Crystal; Symmetry; System; Method; Remark; Result; measured
Y2Sb; P4/nmm; -; HSE06 hybrid DFT; -; "N(E) within ~0.2 eV of E_F 0.634 states/eV per atom; polycrystalline shear modulus in the Voigt-Reuss-Hill approximation 40.34 GPa; E_Hill 100.2 GPa; elastic tensor component C11 104.9 GPa; elastic tensor component C12 44.09 GPa; elastic tensor component C13 33.43 GPa"; -
Co5Ru4Ni; P3m1, trigonal; -; PBEsol+DMFT; -; "maximum long-time d-shell magnetic moment in the paramagnetic phase 0.634 μ_B; largest equal-time local magnetic moment of any d shell 1.598 μ_B; quasi-particle mass in units of the bare band mass 1.829"; -
TaCo; Pm-3m, cubic; biaxial ε_∥ = -1%, (001) plane; HSE06 hybrid DFT; not the ground state; total magnetic moment per atom 0.96 μB/atom; -
Ba2In2O5; Ima2; -; HSE06 hybrid DFT; -; calculated energy band gap 2.19 eV; optical gap = 2.94 eV (at an unstated temperature, by diffuse reflectance spectroscopy, on a polycrystal)